DFT results

PBEsol run on Pt3Ta4 [No. 191] finished: D(E) averaged from about 0.2 eV below to about 0.2 eV above EF = 0.583 states/eV per atom
PBEsol run on PtMoSi [No. 65] finished: D(E) averaged from about 0.2 eV below to about 0.2 eV above EF = 0.592 states/eV per atom
PET-OMat-S+D3(BJ) (machine-learned potential) run on MgCa4Te5 [No. 166] finished: ΔEf = -1.51 eV atom⁻¹
optB88-vdW run on La2RbCsO4 [No. 187] finished: elastic modulus C33 = 110.5 GPa, elastic modulus C44 = 21.47 GPa, Voigt-Reuss-Hill Poisson ratio ν_VRH = 0.289, polycrystalline longitudinal elastic wave velocity vl = 4.567 km/s, polycrystalline shear wave velocity = 2.487 km/s, θD from elastic constants = 301.9 K
r2SCAN run on Al3PtRu2 [No. 123], at 20 GPa finished: volume change = -7.440 %
PBEsol+DMFT run on 3R-copper aluminum oxide finished: calculated bandgap = 4.03 eV
PET-OMat-S (machine-learned potential) run on Al4CoPt5 [No. 123] finished: elastic modulus C44 = 71.99 GPa, Voigt-Reuss-Hill Poisson ratio ν_VRH = 0.371, polycrystalline longitudinal elastic wave velocity vl = 4.417 km/s, polycrystalline shear wave velocity = 1.999 km/s, θD from elastic constants = 275.8 K
r2SCAN run on sodium hexafluorotantalate (NaTaF6) [No. 132] finished: directional harmonic mean hole mass ⟨1/mh*⟩⁻¹ = 4.545 m_0
r2SCAN run on antiperovskite CuCo3N finished: unit-cell parameter a = 3.724 Å, volumetric mass density = 8.178 g cm⁻³, mean NN distance = 2.016 Å
rev-vdW-DF2 run on Nb2HfSi3Ge3 [No. 5] finished: D(E) averaged from about 0.2 eV below to about 0.2 eV above EF = 0.242 states/eV per atom
optB88-vdW run on HfSi2O6 [No. 21], at 5 GPa finished: calculated Eg (direct) = 5.314 eV
PBEsol run on La8P3NS3 [No. 166] finished: ΔEf = -1.70 eV atom⁻¹
r2SCAN run on TiBeCdSe4 [No. 82] finished: calculated bandgap = 1.60 eV
PBEsol run on ErSb2O4Cl [P4/mmm] finished: maximum site-projected spin moment = 2.833 μ_B
GW (G₀W₀@r²SCAN) run on Mo3Se4Te2 [P3m1] finished: calculated Eg (direct) = 1.152 eV
PBE0 run on antimony selenide (Sb2Se3) [No. 167] finished: calculated Eg (direct) = 1.684 eV; vs lab value: Sb2Se3 (Pnma): smallest direct gap 1.22 eV
PBEsol+SOC run on Cu8Pd [No. 139] (remark: doubtful: the k-mesh, or the interpolation on it, may be too coarse) finished: D(E) averaged from about 0.2 eV below to about 0.2 eV above EF = 0.303 states/eV per atom
HSE06+D3 run on GaAlS2 [No. 8] (remark: doubtful) finished: average electron effective mass = 0.50 m_0
HSE06 run on VZrS3Se [No. 6], -1.5% uniaxial strain along [010] finished: maximum site-projected spin moment = 1.159 μ_B
PBEsol run on AuSrO2 [No. 65] finished: ΔEf = -1.53 eV atom⁻¹
Stillinger-Weber (force field) run on Hg4Se3Te [No. 160], -2% biaxial strain in the (0001) plane finished: elastic strain energy = 5.587 meV/atom, direction-averaged in-plane stress σip (positive for tension) = -1.520 GPa
EAM (force field) run on CuTi3 [No. 221], -0.5% biaxial strain in the (110) plane finished: average volume per atom = 16.3 Å^3/atom; vs lab value: unstrained CuTi3 (P4/mmm): volume 15.53 Å³/atom (diffraction)
HSE06 run on Ru2SrO6 [No. 162] finished: calculated bandgap = 0.00 eV; vs lab value: band gap 0.4 eV (single crystal, 10 K, Ru L3 RIXS)
rev-vdW-DF2 run on VSe5 [No. 63], spins alternating (001) planes finished: average volume per atom = 23.7 Å^3/atom